| Formula | Space group | Functional | Formation energy [eV per atom] | experimental value |
|---|---|---|---|---|
| thallium hexafluoroaluminate (Tl3AlF6) | Fm-3m | DFT-HSE06 | -2.6 | - |
| P-gold(I) bromide | - | HSE06+D3 | 0.0 | formation enthalpy -14 kJ/mol (powder, 298.15 K, evaluated thermochemical table) |
| Bi2MgPbTe5 | P3m1 | DFT-r2SCAN | -0.5 | - |
| Li2HgBi | Fm-3m | r2SCAN+rVV10 | -0.4 | - |